Simulation summary

At the r2SCAN+rVV10 level, Rb3Cu4Br12 [Im-3m] shows a formation energy of -0.85 eV/atom.

According to HSE06, orthorhombic BaCaCdP₂ [#36] has a computed E_g of 1.54 eV.

According to r2SCAN+U, NaMn4O8 [C2/m] (remark: the magnetic order is undecided) has a net magnetic moment μ of 0.38 μ_B/atom.

At the r²SCAN level, trigonal F₆Pb₂Sn [#143] shows a computed E_g of 3.13 eV.

At the PBE level, cubic CuLaO₂ [#205] shows an atomic volume of 15.2 Å³ per atom. In experiments on CuLaO2 (R-3m), the volume is 18.10 Å³/atom (diffraction).

According to r²SCAN, tetragonal Li₂NaO₄V [#121] has a ρ of 2.80 g/cm3, an energy relative to competing phases of 12 meV per atom and an atomization energy per atom of 5.01 eV/atom.

According to r2SCAN+U, monoclinic F₆Fe₂Na [#3] has a formation energy of -2.67 eV/atom.

According to PBE, orthorhombic O₅SbU [#51] has a formation energy of -2.18 eV/atom.

At the r2SCAN+U level, monoclinic F₁₁FeNaZr₂ [#12] shows a formation energy of -3.64 eV/atom.

According to r²SCAN, trigonal AsCsO₈V₂ [#147] has a computed E_g of 3.05 eV.

At the r²SCAN level, trigonal AlFe₂Ir₃ [#164] shows a ρ of 14.69 g/cm3, an atomization energy per atom of 6.19 eV/atom and a DOS at the Fermi level of 0.33 per eV per atom.

At the r²SCAN level, RbCo2O6 [Fd-3m] shows an atomic volume of 12.0 Å³ per atom.